DFT results

At the r²SCAN-L level, α-WO₃ [P4/ncc] shows a cell volume per atom of 13.6 Å³ per atom. In the lab, it shows a volume of 13.74 Å³/atom (diffraction). According to optB88-vdW, Li4NCl [R-3m] (+3% biaxial strain in the (10-10) plane) has a cell volume per atom of 13.1 Å³ per atom. According to PET-MAD-S 1.6 (machine-learned potential), Rh4CuAl3 [R-3m] (-0.5% uniaxial strain along [1-100]) has a cell volume per atom of 13.1 Å³ per atom. According to r2SCAN, Mg₇CdS₆Se₂ [P3m1] has a cell volume per atom of 23.8 Å³ per atom. According to PBEsol, Al₂Co₄NiCr [R-3m] has a cell volume per atom of 11.1 Å³ per atom. According to PBEsol, CdCrO₆I [P-31c] (spins ferromagnetic) has a cell volume per atom of 12.1 Å³ per atom. According to PBEsol, Ni₂PdPtMn₂ [P4/mmm] (at 6 GPa) has a cell volume per atom of 12.5 Å³ per atom. At the r2SCAN level, Al₅CuCo₄ [R-3m] (+2% biaxial strain in the (0001) plane) shows a cell volume per atom of 11.9 Å³ per atom. According to PBEsol, InK₂ [P6/mmm] has a cell volume per atom of 39.0 Å³ per atom. At the PBEsol level, SiGe7P16 [R-3] shows a cell volume per atom of 17.2 Å³ per atom. At the PBEsol level, Ni₂MnMgN [P4/mmm] shows a cell volume per atom of 10.9 Å³ per atom. According to PET-MAD-S 1.6+D3(BJ) (machine-learned potential), AtIBr2 [Cmc21] (at 2 GPa) has a cell volume per atom of 34.6 Å³ per atom. According to r2SCAN, Pb5S3SeTe [R3m] has a cell volume per atom of 28.7 Å³ per atom. According to r2SCAN, PtIrNi₆ [P4/mmm] has a cell volume per atom of 11.8 Å³ per atom. According to MACE-MPA-0 (machine-learned potential), Hg2Tl4SeS [P2/m] (remark: doubtful: it relaxed to a cell whose proportions differ from the given one's by over 8%) has a cell volume per atom of 35.6 Å³ per atom. According to r2SCAN, AlCr [Fd-3m] (+3% biaxial strain in the (110) plane) has a cell volume per atom of 14.5 Å³ per atom. At the r2SCAN level, Ga5AlP5As [P3m1] shows a cell volume per atom of 20.7 Å³ per atom. According to r2SCAN, InPt₂ [Fm-3m] (at 15 GPa) has a cell volume per atom of 17.8 Å³ per atom. At the r2SCAN level, wurtzite-kesterite ZnAg₂SiS₄ (+3% uniaxial strain along [010]) shows a cell volume per atom of 21.0 Å³ per atom. According to PBEsol, GaFeTa2O8 [Cm] has a cell volume per atom of 12.6 Å³ per atom. According to HSE06, AlHg₂RbTe₄ [I222] has a cell volume per atom of 38.9 Å³ per atom. At the r²SCAN+rVV10 level, graphite (C) [P6₃/mmc] shows a cell volume per atom of 8.7 Å³ per atom. Measurements on C (P63/mmc) find a volume of 8.82 Å³/atom (diffraction). At the PBEsol level, Pd₆MnTa [P4/mmm] (at 5 GPa) shows a cell volume per atom of 14.3 Å³ per atom. At the r2SCAN level, Al₂InSc₃N₆ [Amm2] (+2.4% uniaxial strain along [010]) shows a cell volume per atom of 10.9 Å³ per atom.